PET-OMat-S (machine-learned potential) gives bcc copper an atomic volume of 11.8 Å³ per atom. Experimentally, Cu (Fm-3m) has a volume of 11.60 Å³/atom (diffraction).
SevenNet-l3i5+D3(BJ) (machine-learned potential) gives hexagonal zinc sulfide (initialized in the wurtzite phase) an atomic volume of 19.5 Å³ per atom. Measurements on it find a volume of 19.81 Å³/atom (diffraction).
SevenNet-l3i5 (machine-learned potential) predicts that CoNiF4 (Cmmm) has an atomic volume of 11.8 Å³ per atom.
PBE+D3(BJ) gives TaWSe4 (P-3m1) (ε_[1-100] = -0.8%, uniaxial) an atomic volume of 20.5 Å³ per atom.
GGA-PBEsol predicts that AlBN2 (P3m1) (-3% uniaxial strain along [11-20]) has an atomic volume of 8.1 Å³ per atom.
GGA-PBE predicts that silver (Ag) has an atomic volume of 17.8 Å³ per atom. In experiments on it, the volume is 17.06 Å³/atom (diffraction).
PET-OMat-S (machine-learned potential) predicts that MoRh (R-3m) has an atomic volume of 14.8 Å³ per atom.
GGA-PBEsol predicts that CuZnO2 (P3m1) (at 10 GPa) has an atomic volume of 10.8 Å³ per atom.
GGA-PBEsol predicts that Sr2TiNbO6 (P4/mmm) (-0.8% (110) biaxial strain) has an atomic volume of 12.3 Å³ per atom.
WC predicts that lithium chloride (LiCl) (P63mc) has an atomic volume of 20.9 Å³ per atom. In the lab, LiCl (Fm-3m) shows a volume of 17.00 Å³/atom (diffraction).
rev-vdW-DF2 gives MgGeO2 (P4/nmm) an atomic volume of 13.5 Å³ per atom.
PET-OMAD-S (machine-learned potential) predicts that CuZr (Cm) (-1% (100) biaxial strain) has an atomic volume of 16.8 Å³ per atom.
PBE+D3(BJ) predicts that ZnSnO2 (P4/nmm) has an atomic volume of 14.8 Å³ per atom.
PBE+D3 predicts that Cu2ZnSnSe4 (I-42m) (-1.5% biaxial strain in the (100) plane) has an atomic volume of 23.1 Å³ per atom. When unstrained Cu2ZnSnSe4 (I-42m) is measured, the volume is 22.93 Å³/atom (diffraction).
GGA-PBEsol predicts that CoCuSi2As2 (R3m) has an atomic volume of 15.1 Å³ per atom.
r²SCAN predicts that lead zirconate (PbZrO3) (P4mm) has an atomic volume of 14.6 Å³ per atom. When PbZrO3 (Pbam) is measured, the volume is 14.25 Å³/atom (300 K, diffraction).
GGA-PBE predicts that LaAgO2 (P-6m2) has an atomic volume of 18.4 Å³ per atom.
GGA-PBE gives 57R-silicon carbide an atomic volume of 10.5 Å³ per atom. Experimentally, SiC (P3m1) has a volume of 10.33 Å³/atom (diffraction).
rigid-ion Morse (force field) predicts that ordered Mg0.5Zn0.5O (P3m1) has an atomic volume of 11.8 Å³ per atom.
PET-OMat-S (machine-learned potential) gives AuLi5Cl6 (R3) (ε_[0001] = +2.4%, uniaxial) an atomic volume of 22.0 Å³ per atom.
GGA-PBEsol gives RuCo2NiSi8 (R3m) (at 2.5 GPa) an atomic volume of 13.0 Å³ per atom.
vdW-DF2 gives theta-alumina an atomic volume of 10.1 Å³ per atom. Measurements on it find a volume of 9.37 Å³/atom (diffraction).
SevenNet-0+D3(BJ) (machine-learned potential) gives TaNbO5 (Pm) (+1.2% (010) biaxial strain) an atomic volume of 14.4 Å³ per atom.
GGA-PBE predicts that ordered Sn0.5Ge0.5Se0.5Te0.5 (R3m) (ε_[0001] = +2%, uniaxial) has an atomic volume of 28.7 Å³ per atom.